{"compound": "orthorhombic SnS (tin(II) sulfide)", "space_group": "Pnma, orthorhombic", "method": "HSE06+D3", "formation energy [eV per atom]": -0.54, "lab value": "formation enthalpy = -100 kJ/mol (298 K)"}
{"compound": "rhombohedral CdSn₁₂Te₁₀S₃", "space_group": "R3, rhombohedral", "method": "r2SCAN meta-GGA", "calculated band gap [eV]": 0.30}
{"compound": "orthorhombic NiPd₄O₅", "space_group": "Cccm, orthorhombic", "method": "r²SCAN+U", "bulk modulus [GPa]": 175}
{"compound": "trigonal NaAg₃PbNiO₆", "space_group": "P312, trigonal", "system": "temperature: 300", "method": "Boltzmann equation in PET-MAD, on a structure that the potential relaxed and DFT didn't", "share of the lattice thermal conductivity that is tunnelling between modes at 300 K by the Boltzmann equation in a learned potential [%]": 4.27, "share of the heat-carrying phonons' scattering that is by four-phonon collisions at 300 K by the Boltzmann equation in a learned potential [%]": 7.2, "free path beyond which half of the heat is carried at 300 K by the Boltzmann equation in a learned potential [nm]": 20.4, "lattice thermal conductivity along a at 300 K by the Boltzmann equation in a learned potential [W/(m K)]": 3.75, "lattice thermal conductivity along b at 300 K by the Boltzmann equation in a learned potential [W/(m K)]": 3.75, "lattice thermal conductivity along c at 300 K by the Boltzmann equation in a learned potential [W/(m K)]": 5.46}
{"compound": "cubic TaRu₃C", "space_group": "Pm3̄m, cubic", "method": "r²SCAN+rVV10", "density [g/cm³]": 12.72, "energy above competing phases [meV/atom]": 215, "cohesive energy [eV/atom]": 7.31, "states at Fermi level [per eV per atom]": 0.64}
{"compound": "marcasite-type nickel diantimonide", "method": "r2SCAN meta-GGA", "formation energy [eV per atom]": -0.19, "lab value": "formation enthalpy = -74.1 kJ/mol (ε)"}
{"compound": "orthorhombic germanium monosulfide", "space_group": "Pnma, orthorhombic", "method": "r²SCAN+D4", "density [g/cm³]": 4.14, "lab value": "density = 4.2 g/cm³ (orthorhombic, B16 type)"}
{"compound": "monoclinic Li₃MoO₄", "space_group": "Pc, monoclinic", "method": "r²SCAN+U", "bulk modulus [GPa]": 84}
{"compound": "tetragonal AgCu₂TaTe₄", "space_group": "P4̄2m, tetragonal", "system": "temperature: 600, bands: hse06, carriers: holes, doping: 19", "method": "perturbation theory (r²SCAN)", "electronic permittivity, as AMSET was given it": 8.1}
{"compound": "hexagonal ordered Hf₀.₇₅Ti₀.₂₅", "space_group": "P6̄m2, hexagonal", "method": "r2SCAN meta-GGA", "density [g/cm³]": 11.55, "energy above competing phases [meV/atom]": 40, "cohesive energy [eV/atom]": 5.91, "states at Fermi level [per eV per atom]": 0.70}
{"compound": "cubic LiBaF₃ (lithium barium fluoride)", "space_group": "Pm3̄m, cubic", "method": "r2SCAN meta-GGA", "calculated least direct gap [eV]": 7.40, "lab value": "optical gap = 10.08 eV (single crystal, VUV absorption edge)"}
{"compound": "monoclinic Ca₄SbBr₅", "space_group": "P2/m, monoclinic", "method": "AMSET (r²SCAN's bands fitted to HSE06's, with spin-orbit coupling)", "mobility with 10¹⁹ holes per cm³ at 300 K by AMSET [cm²/(V s)]": 14}
{"compound": "SrRh2Al4Si2", "space_group": "P4/mmm", "method": "r2SCAN meta-GGA", "density [g/cm³]": 5.02, "energy above competing phases [meV/atom]": 43, "cohesive energy [eV/atom]": 4.73, "states at Fermi level [per eV per atom]": 0.10}
{"compound": "Heusler ScCo₂Sn", "method": "r2SCAN meta-GGA", "net magnetic moment [μB per atom]": 0.00, "lab value": "saturation moment per atom = 0.255 μB (at 4.2 or 5 K)"}
{"compound": "orthorhombic KIn₃Cl₆", "space_group": "Pmc2₁, orthorhombic", "system": "(110)-oriented surface", "method": "r²SCAN+rVV10", "remark": "perhaps lowered by a distortion", "surface energy [J/m²]": 0.09}
{"compound": "Cu3Cd", "space_group": "P63/mmc", "method": "r2SCAN meta-GGA", "net magnetic moment [μB per atom]": 0.00}
{"compound": "Th3P4", "space_group": "I-43d", "system": "temperature: 600, bands: hse06, carriers: electrons, doping: 19", "method": "phonons at Γ and the response to a field (r²SCAN)", "static permittivity, as AMSET was given it": 34.4, "polar phonon's effective energy [meV]": 36}
{"compound": "monoclinic Gd₉Ti₆NbO₂₈", "space_group": "Pm, monoclinic", "method": "HSE06, on the structure from r²SCAN", "electronic permittivity": 4.74}
{"compound": "Hg3FeO6", "space_group": "P-1", "system": "(001) surface", "method": "r2SCAN meta-GGA", "ionization potential [eV]": 6.25}
{"compound": "triclinic CuCd₃AlTe₅", "space_group": "P1, triclinic", "method": "HSE06 hybrid DFT", "calculated band gap [eV]": 1.70}
{"compound": "orthorhombic Nb₂H₃", "space_group": "Fdd2, orthorhombic", "system": "spin-orbit: if heavy", "method": "isotropic Eliashberg theory in r²SCAN", "superconducting temperature by isotropic Eliashberg theory [K]": 13.3}
{"compound": "In3GaS4", "space_group": "R3m", "system": "(11-20) surface", "method": "r²SCAN+rVV10", "surface energy [J/m²]": 1.00}
{"compound": "trigonal CrMoF₆", "space_group": "P312, trigonal", "system": "temperature: 300", "method": "Boltzmann equation in PET-OMat, on a structure that the potential relaxed and DFT didn't", "share of the lattice thermal conductivity that is tunnelling between modes at 300 K by the Boltzmann equation in a learned potential [%]": 1.88, "share of the heat-carrying phonons' scattering that is by four-phonon collisions at 300 K by the Boltzmann equation in a learned potential [%]": 8.8, "free path beyond which half of the heat is carried at 300 K by the Boltzmann equation in a learned potential [nm]": 49.0, "lattice thermal conductivity along a at 300 K by the Boltzmann equation in a learned potential [W/(m K)]": 8.81, "lattice thermal conductivity along b at 300 K by the Boltzmann equation in a learned potential [W/(m K)]": 8.81, "lattice thermal conductivity along c at 300 K by the Boltzmann equation in a learned potential [W/(m K)]": 14.83}
{"compound": "rhombohedral HgNiMn₂O₆", "space_group": "R3̄, rhombohedral", "method": "r²SCAN+U", "volume [Å³ per atom]": 10.6}